Computed values

LAK on r2SCAN geometries run on In-Zn-O in the amorphous phase (In:Zn at. ratio 1:3), H atom (neighbours Zn at 1.74 Å (which has 4 O), Zn at 1.76 Å (4 O); nearest O at 2.41 and 2.43 Å) with the most spin in its sphere at interstitial H (charge 0; as H on metal; nearest metals Zn at 1.7 Å, Zn at 1.8 Å, Zn at 2.5 Å, Zn at 2.8 Å and Zn at 2.8 Å) (remark: a learned potential made the glass; the structure isn't a minimum in HSE06; this form is never the stable one in HSE06) finished: A_iso(¹H) = 662 MHz, smallest-magnitude eigenvalue of the ¹H hyperfine matrix = 659 MHz, second-strongest principal hyperfine coupling to the hydrogen-1 nucleus = 661 MHz, largest-magnitude eigenvalue of the ¹H hyperfine matrix = 664 MHz
DFT (r2SCAN) run on orthorhombic RuScSi (Pnma), lattice parameters b < a < c finished: lattice parameter along the a axis = 6.649 angstrom, unit cell dimension b = 4.157 angstrom, unit-cell parameter c = 6.924 angstrom [experiment: a = 6.622, b = 4.1, c = 7.044 Å (orthorhombic Co2P-type (TiNiSi-type), 300 K, powder XRD, on the paper's own axes)]